Calculated properties

We ran HSE06 on the (001) facet of Y$_{2}$Pt [Pnma] (17.4 Å slab) and found that its density of electronic states g(E) within roughly 0.4 eV on either side of the Fermi level is 0.766 states/eV per atom.

We ran r2SCAN on a neutral N vacancy (site 1 of 2) in Ta2N [P-31m] (27-atom cell) and found that its density of electronic states g(E) within roughly 0.4 eV on either side of the Fermi level is 0.450 states/eV per atom.

When a neutral C-on-Ga antisite in Ti2GaC [R-3m] (64-atom cell, from the pure elements) is calculated with r2SCAN, the ΔE$_{f}$ is 3.49 eV.

We ran PBEsol on a P dopant on a Se site (P$_{Se}$) in Ba$_{4}$SbSe$_{2}$Br [I4/mmm] (sublattice concentration 1/8) and found that its substitutional energy is 2.62 eV.

We ran r2SCAN on the (100) facet of MgPt$_{5}$Al$_{2}$ [I4/mmm] (6.0 Å slab) and found that its mean NN distance is 2.570 angstrom, its film thickness t from the outermost nuclear positions is 4.366 angstrom and its closest atom–atom distance is 2.464 angstrom.

We ran r2SCAN+rVV10 on Cd$_{2}$Zn$_{3}$STe$_{4}$ [R3m] and found that its conduction-band effective mass is 0.13 m_e.

We ran HSE06 on Pd$_{5}$Se [P$\bar{1}$] and found that its average volume per atom is 15.3 Å³/atom.

When Ta$_{2}$Co [I4/mcm] is calculated with MACE-MPA-0 (machine-learned potential), the average volume per atom is 15.6 Å³/atom. When it is measured, the volume is 15.49 Å³/atom (diffraction).

When a neutral Ga vacancy (V$_{Ga}$) (site 2 of 6) in InGa$_{6}$AsSb$_{6}$ [Cm] (42 atoms per supercell, pure elements as reference) is calculated with PBEsol+D3(BJ) (remark: doubtful: it includes the strain energy of another functional's geometry), the ΔE$_{f}$ is 2.53 eV.

We ran HSE06 on a Pb dopant on a Si site (Pb$_{Si}$) in LaRh$_{6}$Si$_{3}$Sb [P$\bar{6}$m2] (sublattice concentration 1/9) and found that its density of electronic states g(E) within roughly 0.4 eV on either side of the Fermi level is 0.297 states/eV per atom.

When a thin (11$\bar{2}$0)-oriented layer of CuCoS$_{2}$ (~12 Å thick, indexed on the ordered crystal's axes, outermost Co replaced by Ni) is calculated with r2SCAN, the computed VBM–CBM gap is 0.00 eV.

When an Ag dopant on a Rh site (Ag$_{Rh}$) (5-fold site) in La$_{2}$MnRh$_{3}$Sb$_{4}$ [C222] (sublattice concentration 1/9) is calculated with BLYP, the density of electronic states g(E) within roughly 0.4 eV on either side of the Fermi level is 0.561 states/eV per atom, the spin polarization near E$_{F}$ is -5.41 %, the total magnetic moment per cell is 11.06 μB and the largest single-site spin moment (m$_{max}$) is 3.716 μB.